First-principles data

Crystal; Space group; System; Method; Remark; Result; experiment
α-C2S; P-3m1; -; MACE-MPA-0 (machine-learned potential); -; mean atomic volume 13.4 Å³ per atom; Ca2SiO4 (P21/c): volume 12.32 Å³/atom (diffraction)
Bi2Te3 (bismuth(III) telluride); -; nanosheet; PBE+D4; -; electron affinity 4.31 eV; -
Cs2ThF6; P-62m; -; r2SCAN meta-GGA; -; low-frequency dielectric constant 8.3; -
Fe2PtNi; P2/m; +1.5% uniaxial strain along [010]; DFT (PBE); -; mean atomic volume 12.9 Å³ per atom; -
monoclinic ordered WS1.5Se0.5; Cm; -; LDA (VWN); -; calculated E_gap 0.80 eV; -
orthorhombic HfGeO4 (hafnium germanate); Cmmm; -; PET-OMat-S (machine-learned potential); -; mean atomic volume 11.3 Å³ per atom; HfGeO4 (I41/a): volume 10.34 Å³/atom (diffraction)
PbV2O6; Pnma; -; HSE06 hybrid DFT; -; calculated E_gap 3.18 eV; band gap 2.6 eV
rhombohedral ordered Sc0.875Ga0.125N; R-3m; -; PET-OMat-S (machine-learned potential); -; lowest ω_opt(Γ) (< 0 if imaginary) 70.34 cm^-1; -
CoNi3Ge2Si2; Pm; -1.2% biaxial strain in the (001) plane; DFT (PBEsol); -; "strain energy 3.306 meV per atom; mean in-plane stress (negative in compression) -3.576 GPa"; -
monoclinic ordered Sn0.375Si0.625; Cm; ε_[100] = -2.4%, uniaxial; DFT (PBE); doubtful; density of electronic states g(E) within roughly 0.4 eV on either side of the Fermi level 0.104 states/eV per atom; -
BaSrHfTiO6; Pmm2; -; DFT-LDA; -; ΔE_f -3.68 eV/atom; -
Sr2BiTaO6; R-3; -; r2SCAN meta-GGA; -; directionally averaged hole effective mass (harmonic mean) 0.472 mₑ; -
rhombohedral Y2Ni3SbCl; R3m; -; DFT (PBE); -; mean atomic volume 19.0 Å³ per atom; -
trigonal ordered MgMn2S2.5Se0.5; P3m1; -; MACE-MPA-0 (machine-learned potential); -; mean atomic volume 23.5 Å³ per atom; -
monoclinic HfTaN; Pm; ordering with Pm symmetry, 42% of pairs unlike; LAK; -; density of electronic states g(E) within roughly 0.4 eV on either side of the Fermi level 0.292 states/eV per atom; -
Mg2Zn3O5; R3m; -; rigid-ion Morse (force field); without LO-TO splitting; top zone-centre optical mode 710 cm^-1; -